## Ti3Pt (space group Pm-3m)
hybrid DFT (HSE06) results
D(E) averaged from about 0.2 eV below to about 0.2 eV above E_F: 0.706 states/eV per atom
⟨v_F⟩: 2.821 10⁵ m/s

## inverse trirutile Cr2TeO6, spins alternating (100) planes
DFT (PBEsol) results
maximum site-projected spin moment: 2.558 μB
ΔE vs. ferromagnetic start: -42.51 meV per Cr atom
experiment: Cr2TeO6 (P42/mnm): ordered moment = 2.45 μB (powder, for Cr, 4.2 K, neutron diffraction)

## CdCu2SiS4 (space group Aem2)
DFT (r2SCAN) results
enthalpy of formation: -0.52 eV per atom

## ZnN2O6 (space group Pa-3), -1.6% uniaxial strain along [110]
HSE06@PBE results
calculated band-gap energy: 5.50 eV